Calculated properties

With BLYP+D3, we obtain for Cu substituting for Si (site 2 of 3) in HP2-SiS2 (P21/c) (1 in 12) a calculated widest DOS gap near the Fermi level EF of 2.220 eV and a calculated highest occupied to lowest unoccupied eigenvalue gap of 0.000 eV.
Calculations on Hf₂Pt₂S₃Se₅ (P3m1) with rSCAN yield a calculated widest DOS gap near the Fermi level EF of 0.441 eV and a calculated highest occupied to lowest unoccupied eigenvalue gap of 0.441 eV.
Measurements on undoped AlN (P63mc) find a band gap of 6.1 eV. With r²SCAN+rVV10, we obtain for gallium replacing aluminum in AlN (P4₂/mnm) (1 of 32 replaced) a calculated widest DOS gap near the Fermi level EF of 4.373 eV and a calculated highest occupied to lowest unoccupied eigenvalue gap of 4.373 eV.
With r²SCAN+rVV10, we obtain for gallium replacing cadmium in CdHgZn₂S₄ (Pm) (1 of 4 replaced) a calculated widest DOS gap near the Fermi level EF of 1.166 eV and a calculated highest occupied to lowest unoccupied eigenvalue gap of 0.000 eV.
With r²SCAN+rVV10, we obtain for a neutral vacancy on the actinium sublattice in a sheet of AcPtI (supercell of 24 atoms) a calculated widest DOS gap near the Fermi level EF of 0.819 eV and a calculated highest occupied to lowest unoccupied eigenvalue gap of 0.000 eV.
Calculations on TiMnO₄ (Cccm) with MS1 yield a calculated widest DOS gap near the Fermi level EF of 1.659 eV and a calculated highest occupied to lowest unoccupied eigenvalue gap of 1.659 eV.
With HSE06, we obtain for neutral lithium in an interstitial position in Ge₂Si (P3̄m1) (supercell of 24 atoms) a calculated widest DOS gap near the Fermi level EF of 0.938 eV and a calculated highest occupied to lowest unoccupied eigenvalue gap of 0.000 eV.
In the lab, undoped MgTe (F-43m) shows a band gap of 3.6 eV. With PBEsol0, we obtain for Zr substituting for Mg in MgTe (F-43m) (1 in 16) a calculated widest DOS gap near the Fermi level EF of 2.080 eV, a calculated highest occupied to lowest unoccupied eigenvalue gap of 1.851 eV, a total magnetic moment per cell of 2 Bohr magnetons and a maximum spin magnetic moment on a single atom of 1.185 Bohr magnetons.
Calculations on NaLiSeO4 (I-4) with HSE06 yield a calculated widest DOS gap near the Fermi level EF of 6.180 eV and a calculated highest occupied to lowest unoccupied eigenvalue gap of 6.180 eV.
Calculations on a neutral Se-on-Te antisite (site 2 of 2) in Ge7S3Se2Te2 (Cm) (42-atom cell) with evGW0@r²SCAN (remark: doubtful) yield a calculated widest DOS gap near the Fermi level EF of 0.243 eV and a calculated highest occupied to lowest unoccupied eigenvalue gap of 0.243 eV.
Calculations on Ba₂CaS₃ (P3̄m1) with DD-r²SCANH yield a calculated widest DOS gap near the Fermi level EF of 3.654 eV and a calculated highest occupied to lowest unoccupied eigenvalue gap of 3.654 eV.
When undoped AsSBr (phase not stated) is measured, the optical gap is 2.67 eV (absorption edge). Calculations on silicon replacing arsenic in AsSBr (P2₁/m) (1 of 8 replaced) with LDA yield a calculated widest DOS gap near the Fermi level EF of 0.877 eV and a calculated highest occupied to lowest unoccupied eigenvalue gap of 0.207 eV.